{"formula": "ordered Cd0.5Zn0.5O", "sg": "P3m1", "xc": "HSE06", "theoretical band gap [eV]": 1.43}
{"formula": "anatase titanium(IV) oxide", "sg": "I4_1/amd", "case": "initially C2/c", "xc": "GFN1-xTB (tight binding)", "energy relative to the anatase structure [meV/atom]": 0.000}
{"formula": "ordered AlP0.5As0.5", "sg": "R3m", "xc": "MACE-MPA-0+D3(BJ) (machine-learned potential)", "formation energy [eV/atom]": -0.50}
{"formula": "AuCu3-type ScPd3", "xc": "PBE", "volume [Å³/atom]": 16.1, "measured": "volume 15.63 Å³/atom (diffraction)"}